[PBE+D3(BJ)] WMoS3Se (space group Cm), +3% biaxial strain in the (100) plane: theoretical band gap = 0.27 eV
[LDA] WN (tungsten mononitride) (space group P63/mmc, no. 194), +3% isotropic strain within the (0001) plane: density of states within about 0.2 eV of the Fermi level = 0.344 states/eV per atom
[PBEsol] FeCoPdNi (space group Pmmm, no. 47): volume = 11.9 Å³/atom
[optB88-vdW] Ga2AlN3 (space group R3): theoretical smallest direct gap = 2.451 eV; vs expt.: Ga2AlN3 (alloy, P63mc): band gap = 4.09 eV (film, photoluminescence peak)